First-principles data

formula & space group & system & functional & remark & result & experimental value \\
\hline
Al$_{2}$PAs & No. 115 & - & PBEsol & - & minimum optical phonon frequency ω$_{min}$ at the Γ point (imaginary modes negative) 83.66 cm^-1 & - \\
Ni$_{2}$CuIn$_{5}$ & No. 44 & - & WC & - & near-Fermi-level density of states (DOS, window half-width ≈ 0.2 eV) 0.465 states/eV per atom & - \\
SrMnAl$_{3}$ & No. 221 & - & r2SCAN & - & longitudinal wave speed c$_{L}$ in a polycrystal 6.060 km s⁻¹; transverse elastic wave velocity in the polycrystal 3.496 km s⁻¹; elastic-constant Debye temperature T$_{D}$ 423.7 K & - \\
Ba$_{2}$SnO$_{4}$ & No. 70 & - & r2SCAN+D3(BJ) & - & E$_{form}$ -2.6 eV/atom & - \\
PdAl$_{2}$ & No. 225 & at a pressure of 8 GPa & HISS+SOC & - & calculated band-gap energy 0.0 eV & - \\
ScIrAl & No. 189 & - & r2SCAN & - & average volume per atom 17 Å³ per atom & - \\
Tl4Sb3PS4 & Cm & - & PBEsol & - & calculated density 6.849 g cm⁻³; average nearest-neighbor distance 2.588 Å; unit cell dimension a 8.956 Å; lattice parameter b 8.236 Å; c 8.886 Å; β (conventional cell) 96.86 ° & - \\
KMnCl$_{3}$ & No. 221 & - & PBEsol & - & net magnetic moment μ 0.0 μB/atom & - \\
Ag2HgGeSe2Te2 & Ama2 & - & r2SCAN & - & near-Fermi-level density of states (DOS, window half-width ≈ 0.4 eV) 0.336 states/eV per atom; total-energy difference E − E(ordered Fmm2) 77.08 meV atom⁻¹ & - \\
Hf2TiGeO8 & Cmmm & - & WC & - & calculated min. direct gap 1.663 eV & - \\
Cu6Ga2BiSb & P-6m2 & - & PBEsol & - & E$_{form}$ 0.2 eV/atom & - \\
In$_{3}$GaAs$_{4}$ & No. 38 & +4.5% biaxial strain parallel to (001) & PET-MAD-S 1.6 (machine-learned potential) & - & E$_{strain}$ 30.68 meV atom⁻¹; mean in-plane stress σ$_{∥}$ (positive = tensile) 3.748 GPa & - \\
InGaAlSb3 & P3m1 & - & PBEsol & without LO-TO splitting & highest optical phonon frequency at Γ 311 cm^-1 & - \\
La$_{2}$AuZnSi$_{2}$ & No. 187 & - & PBEsol & - & average volume per atom 22 Å³ per atom & - \\
Fe$_{2}$Co$_{2}$Cu$_{5}$Au$_{3}$ & No. 8 & -1% biaxial strain parallel to (001) & HSE12s & - & net magnetic moment μ 0.9 μB/atom & - \\
Mn2Fe4CoNi5 & Pmm2 & +0.5% uniaxial strain along [010] & HSE06 & - & calculated band-gap energy 0.0 eV & - \\
LuZrSi$_{2}$ & No. 38 & - & HSE06 & - & E$_{form}$ -0.9 eV/atom & - \\
Y$_{2}$Si$_{2}$O$_{7}$ & No. 227 & uniaxially strained by +1% along [110] & BLYP & doubtful & hole effective mass (harmonic mean over directions) 1.584 m_0 & - \\
InS & No. 58 & +1.12% [010]/[100] shear strain & r2SCANh & - & calculated min. direct gap 2.667 eV; 50th-percentile optical transition energy 5.298 eV & unstrained InS (orthorhombic, Pnnm): smallest direct gap 2.58 eV (single crystal, 10 K, optical absorption) \\
Hf$_{4}$PbC$_{2}$As & No. 187 & - & PET-OMat-S (machine-learned potential) & without LO-TO splitting & highest optical phonon frequency at Γ 548 cm^-1 & - \\
HfSn2Se6 & R-3 & +2% biaxial strain in the (0001) plane & LDA & - & near-Fermi-level density of states (DOS, window half-width ≈ 0.2 eV) 0.193 states/eV per atom & - \\
Cs$_{2}$K$_{2}$ZnBi$_{2}$ & No. 166 & - & PET-OMat-S (machine-learned potential) & - & average volume per atom 51 Å³ per atom & - \\
Re5Al & Cmmm & - & optB88-vdW & - & near-Fermi-level density of states (DOS, window half-width ≈ 0.2 eV) 0.983 states/eV per atom & - \\
SnGe$_{2}$SeTe$_{2}$ & No. 8 & uniaxially strained by -0.75% along [010] & PET-OMAD-S (machine-learned potential) & - & average volume per atom 26 Å³ per atom & - \\